Simulation summary

HSE06+D3 gives TaS$_2$H (No. 160) a lattice parameter a of 3.306 Å, a c lattice constant of 19.17 Å, a crystal density of 6.757 g/cm3, an average nearest-neighbour interatomic distance of 2.205 Å and a mean layer spacing of 6.391 Å.

DFT-r2SCAN predicts that Ag substituting for Zn in MgNi4Zn (F-43m) (1 in 4) has a lattice parameter a of 6.664 Å, an average of the 16 shortest interatomic distances from the doping site of 2.817 Å and a lattice volume change on a per-atom basis of 0.842 %.

r2SCAN+D3(BJ) predicts that Mo4Se5Te3 (Pm) has a lattice parameter a of 5.849 Å, a lattice constant b of 3.386 Å and a c lattice constant of 13.56 Å.

DFT-r2SCAN predicts that W substituting for Ta (site 2 of 2) in TaNb3P4 (Cm) (1 in 4) has a lattice parameter a of 11.87 Å, a lattice constant b of 3.334 Å, a c lattice constant of 13.32 Å, an average of the 6 shortest interatomic distances from the doping site of 2.505 Å and a lattice volume change on a per-atom basis of -0.638 %.

DFT-r2SCAN gives S on the As site in Ba$_2$Ca$_2$As$_2$O (No. 139) (1 in 10) a lattice parameter a of 4.699 Å, a c lattice constant of 16.87 Å, an average of the 9 shortest interatomic distances from the doping site of 3.317 Å and a lattice volume change on a per-atom basis of -1.282 %.

DFT-r2SCAN gives Ta$_3$C$_2$ (No. 166) a lattice parameter a of 3.135 Å, a c lattice constant of 22.41 Å, a crystal density of 14.80 g/cm3, an average nearest-neighbour interatomic distance of 2.189 Å and a minimum nearest-neighbour distance of 2.177 Å.

DFT-r2SCAN predicts that Sb on the Te site (site 3 of 6) in Mg$_2$BeCd$_3$Te$_6$ (No. 156) (16.7% Sb) has a lattice parameter a of 4.446 Å, a c lattice constant of 22.83 Å, an average of the 4 shortest interatomic distances from the doping site of 2.842 Å and a lattice volume change on a per-atom basis of -0.438 %.

DFT-r2SCAN gives ordered In$_{0.8}$Al$_{0.2}$P$_{0.2}$As$_{0.8}$ (No. 8) a lattice parameter a of 14.02 Å, a lattice constant b of 4.218 Å and a c lattice constant of 10.36 Å.

DFT-r2SCAN gives Ge on the C site (site 1 of 6) in Nb$_2$WSi$_3$C$_6$ (No. 156) (1 in 24) a lattice parameter a of 3.230 Å, a c lattice constant of 16.44 Å, an average of the 4 shortest interatomic distances from the doping site of 2.197 Å and a lattice volume change on a per-atom basis of 3.187 %.

DFT-r2SCAN predicts that Ca2Pt4CuSi3 (P-4m2) has a lattice parameter a of 4.155 Å and a c lattice constant of 10.05 Å.

DFT-r2SCAN predicts that In on the Li site in layered lithium niobite (1 in 8) has a lattice parameter a of 2.930 Å, a c lattice constant of 11.03 Å, an average of the 6 shortest interatomic distances from the doping site of 2.406 Å and a lattice volume change on a per-atom basis of 7.605 %.

DFT-HSE06 predicts that ordered InP$_{0.5}$As$_{0.5}$ (No. 26) has a lattice parameter a of 4.237 Å, a lattice constant b of 7.337 Å, a c lattice constant of 6.948 Å, a crystal density of 5.159 g/cm3, an average nearest-neighbour interatomic distance of 2.576 Å and a minimum nearest-neighbour distance of 2.556 Å.

DFT-r2SCAN predicts that Te on the Sb site in Ca$_3$NSb (No. 194) (1 in 6) has a lattice parameter a of 6.847 Å, a c lattice constant of 6.015 Å, an average of the 12 shortest interatomic distances from the doping site of 3.595 Å and a lattice volume change on a per-atom basis of 0.671 %.

DFT-PBEsol predicts that TiFe$_2$Rh (No. 216) has a lattice parameter a of 5.885 Å, a crystal density of 8.554 g/cm3, an average nearest-neighbour interatomic distance of 2.548 Å and a minimum nearest-neighbour distance of 2.548 Å.

DFT-PBEsol gives Ca substituting for La in LaFe (R-3m) (1 in 14) a lattice parameter a of 3.936 Å, a c lattice constant of 21.53 Å, an average of the 6 shortest interatomic distances from the doping site of 2.990 Å and a lattice volume change on a per-atom basis of 1.262 %.

DFT-r2SCAN gives As on the P site in CaRh$_2$P$_2$ (No. 139) (10% As) a lattice parameter a of 4.028 Å, a c lattice constant of 9.749 Å, an average of the 5 shortest interatomic distances from the doping site of 2.463 Å and a lattice volume change on a per-atom basis of 1.513 %.

DFT-r2SCAN gives Se on the As site in InB$_3$P$_2$As$_2$ (No. 38) (1 in 18) a lattice parameter a of 3.510 Å, a lattice constant b of 7.188 Å, a c lattice constant of 10.29 Å, an average of the 3 shortest interatomic distances from the doping site of 2.249 Å and a lattice volume change on a per-atom basis of 0.253 %.

DFT-r2SCAN gives ordered Hg$_{0.8}$Zn$_{0.2}$Se$_{0.4}$Te$_{0.6}$ (No. 160) a lattice parameter a of 4.467 Å, a c lattice constant of 55.01 Å, a crystal density of 7.381 g/cm3, an average nearest-neighbour interatomic distance of 2.715 Å and a minimum nearest-neighbour distance of 2.643 Å.

DFT-r2SCAN predicts that Hf on the Ti site in Ti$_2$PtCuAl$_2$ (No. 187) (1 in 16) (remark: doubtful: the cells may differ in a second way, such as a distortion that only some of them made, so their differences needn't come from the stated change) has a lattice parameter a of 4.288 Å, a c lattice constant of 5.740 Å, an average of the 14 shortest interatomic distances from the doping site of 2.920 Å and a lattice volume change on a per-atom basis of 1.965 %.

DFT-r2SCAN gives Ba$_3$CrN$_3$ (No. 176) a lattice parameter a of 8.339 Å and a c lattice constant of 5.446 Å. When Ba3CrN3 (P63/m) is measured, a = 8.201, c = 5.497 Å (single crystal, single-crystal X-ray diffraction).

r2SCAN+rVV10 predicts that Zr on the W site in 2H-tungsten telluride (No. 194) (1 in 8) has a lattice parameter a of 3.578 Å, a c lattice constant of 14.14 Å, an average of the 6 shortest interatomic distances from the doping site of 2.840 Å and a lattice volume change on a per-atom basis of 1.696 %.

DFT-r2SCAN predicts that I on the Te site (site 3 of 4) in HgZn$_2$SeTe$_2$ (No. 8) (25% I) has a lattice parameter a of 22.46 Å, a lattice constant b of 4.369 Å, a c lattice constant of 7.839 Å, an average of the 4 shortest interatomic distances from the doping site of 3.045 Å and a lattice volume change on a per-atom basis of 5.276 %.

DFT-r2SCAN predicts that Te substituting for P in KZnP (P63/mmc) (1 in 8) has a lattice parameter a of 4.118 Å, a c lattice constant of 10.30 Å, an average of the 3 shortest interatomic distances from the doping site of 2.646 Å and a lattice volume change on a per-atom basis of 4.434 %.

r2SCAN+D3(BJ) predicts that P (Amm2) has a lattice parameter a of 3.247 Å, a lattice constant b of 9.945 Å and a c lattice constant of 7.868 Å.